{"formula": "(100) orthorhombic NbMo surface", "sg": "Cmmm", "case": "9.7 Å slab", "xc": "optB88-vdW", "calculated electronic band gap [eV]": 0.00}
{"formula": "(110) tetragonal AgCuAl₂ surface", "sg": "P4mm", "case": "5.9 Å slab", "xc": "PBE+D3", "calculated electronic band gap [eV]": 0.00}
{"formula": "rhombohedral Cd₂PI", "sg": "R3m", "xc": "PBE+D3", "calculated electronic band gap [eV]": 0.18}
{"formula": "rhombohedral ordered WSe₁.₇₅S₀.₂₅", "sg": "R3m", "xc": "DFT (r2SCAN)", "calculated electronic band gap [eV]": 1.14}
{"formula": "(010) monoclinic CuIn₂ surface", "sg": "C2/m", "case": "7.1 Å slab", "xc": "DFT (PBE)", "calculated electronic band gap [eV]": 0.00}
{"formula": "W3MoS8", "sg": "Imm2", "xc": "HSE03", "calculated electronic band gap [eV]": 1.21, "measured": "Mo0.25W0.75S2 (alloy, P63/mmc): band gap 2.27 eV (1 layer, 300 K, scanning tunnelling spectroscopy)"}
{"formula": "orthorhombic ZrSc₂N₃", "sg": "Immm", "xc": "DFT (PBEsol)", "calculated electronic band gap [eV]": 0.00}
{"formula": "zinc-blende CdS", "sg": "F-43m", "xc": "AM05", "calculated electronic band gap [eV]": 1.12, "measured": "band gap 2.42 eV (sphalerite, 298 K)"}
{"formula": "monoclinic Al₄In₂As₅P", "sg": "Cm", "xc": "hybrid DFT (HSE06)", "calculated electronic band gap [eV]": 1.94}
{"formula": "(111) cubic RuAg₂ surface", "sg": "Fm-3m", "case": "14.4 Å slab", "xc": "DFT (LDA)", "calculated electronic band gap [eV]": 0.00}
{"formula": "InGa2SbAs2", "sg": "C2", "xc": "DFT (r2SCAN)", "remark": "doubtful: the gap is so narrow that the bands may be crossed or inverted", "calculated electronic band gap [eV]": 0.03}
{"formula": "ordered Cd₀.₅Zn₀.₅O", "case": "slab model of the (11-20) surface, ca. 8 Å thick, in the ordered crystal's own setting, outermost Cd sites occupied by Hg", "xc": "DFT (LDA)", "calculated electronic band gap [eV]": 1.03}
{"formula": "InS", "case": "2D sheet", "xc": "hybrid DFT (HSE06)", "calculated electronic band gap [eV]": 2.60}
{"formula": "orthorhombic PdS₂", "sg": "Pbca", "xc": "WC", "calculated electronic band gap [eV]": 0.00, "measured": "band gap 0.7 eV"}
{"formula": "rhombohedral GeSb₂S₂Te₂", "sg": "R3m", "xc": "HSE03", "calculated electronic band gap [eV]": 0.93}
{"formula": "monoclinic ordered Mg₀.₅Zn₀.₅Cl₂", "sg": "P2/m", "xc": "HSE06@PBE", "calculated electronic band gap [eV]": 5.82}
{"formula": "(11-20) trigonal ordered Ga₀.₅Al₀.₅N surface", "sg": "P3m1", "case": "4.7 Å slab", "xc": "HSE06@PBE", "calculated electronic band gap [eV]": 2.82}
{"formula": "(100) o-HfO₂ surface", "sg": "Pca2₁", "case": "10.4 Å slab", "xc": "HSE06@PBE", "calculated electronic band gap [eV]": 5.94, "measured": "bulk HfO2 (monoclinic, P21/c): band gap 5.7 eV"}
{"formula": "tetragonal LaYAl₂O₆", "sg": "P4/mmm", "xc": "BLYP", "calculated electronic band gap [eV]": 3.28}
{"formula": "(100) alpha-cristobalite-like CO₂ surface", "sg": "P4₁2₁2", "case": "8.2 Å slab", "xc": "HSE06@PBE", "calculated electronic band gap [eV]": 7.31}
{"formula": "ordered Al₀.₇₅Ga₀.₂₅Te₀.₅Se₀.₂₅S₀.₂₅", "case": "2D sheet", "xc": "hybrid DFT (HSE06)", "calculated electronic band gap [eV]": 2.07}
{"formula": "rhombohedral ordered In₀.₄Ga₀.₆P₀.₂As₀.₈", "sg": "R3m", "xc": "HSE06+D3(BJ)", "calculated electronic band gap [eV]": 0.80}
{"formula": "(110) orthorhombic TiVGe₄ surface", "sg": "F222", "case": "6.4 Å slab", "xc": "DFT (PBEsol)", "calculated electronic band gap [eV]": 0.00}
{"formula": "(11-20) hexagonal ordered Ta₀.₂₅Nb₀.₇₅N surface", "sg": "P-6m2", "case": "6.0 Å slab", "xc": "DFT (PBE)", "calculated electronic band gap [eV]": 0.00}
{"formula": "(10-11) rhombohedral Sn₄As₃ surface", "sg": "R-3m", "case": "7.0 Å slab", "xc": "DFT (PBE)", "calculated electronic band gap [eV]": 0.00, "measured": "bulk Sn4As3 (laitakarite type, R-3m): band gap 0 eV (a metal, no gap)"}
{"formula": "tetragonal SnPbSeTe", "sg": "P4/nmm", "xc": "hybrid DFT (HSE06)", "calculated electronic band gap [eV]": 0.22}
{"formula": "(110) anatase-type SnO₂ surface", "case": "4.3 Å slab", "xc": "HSE06@PBE", "calculated electronic band gap [eV]": 2.83, "measured": "bulk SnO2 (phase not stated): band gap 3.5 eV (before swift heavy ion irradiation)"}
{"formula": "(100) tetragonal KLaTi₂O₆ surface", "sg": "I-42m", "case": "11.1 Å slab", "xc": "DFT (PBE)", "calculated electronic band gap [eV]": 2.40}
{"formula": "trigonal HfSn₃O₈", "sg": "P3m1", "xc": "hybrid DFT (HSE06)", "calculated electronic band gap [eV]": 3.91}
{"formula": "BAlN2", "sg": "P3m1", "case": "(11-20) surface, 4.3 Å film", "xc": "hybrid DFT (HSE06)", "calculated electronic band gap [eV]": 3.10}
{"formula": "monoclinic ordered MoS₀.₅Se₁.₅", "sg": "P2₁/m", "case": "2D sheet, 1-layer slab", "xc": "HSE06@PBE", "calculated electronic band gap [eV]": 2.13}
{"formula": "NbS2", "sg": "P42/mnm", "case": "(101) surface, 8.7 Å film", "xc": "AM05", "calculated electronic band gap [eV]": 0.00, "measured": "bulk NbS2 (2H, P63/mmc): band gap 0 eV (a metal, no gap)"}